Simulation summary

| Formula | Symmetry | System | Method | Result | experiment |
|---|---|---|---|---|---|
| LiSeO3F | No. 12 | - | HSE06+D3(BJ) | calculated minimum direct band gap 6.112 eV | - |
| Sb4AlNAs4 | No. 82 | - | rev-vdW-DF2 | E_form 0.21 eV atom⁻¹ | - |
| gallium aluminum nitride (Ga2Al3N5) | No. 160 | - | r²SCAN | CBM effective mass 0.25 m0 | - |
| potassium zinc phosphide (KZn4P3) | No. 166 | - | r²SCAN | volume 19.9 Å³ per atom | volume = 20.19 Å³/atom (200 K, diffraction) |
| Ru3AlNi2 intermetallic | No. 156 | - | BEEF-vdW | E_form -0.10 eV atom⁻¹ | - |
| AlB2N3 | No. 156 | (11-20) in-plane biaxial strain of +2%, no out-of-plane cell relaxation | PBE0 | calculated band gap 5.02 eV | - |
| aluminum niobium oxide (AlNbO4) | No. 216 | - | PBEsol | calculated minimum direct band gap 5.204 eV | - |
| B3N2As | No. 156 | under 8 GPa | PBEsol | phonon resistivity ρph perpendicular to c at T = 300 K 13.30 μΩ cm; c-axis resistivity due to electron-phonon scattering at 300 K 23.70 μΩ cm; EPC constant λ 0.440; electronic MFP λe (T = 300 K) 11.26 nm | - |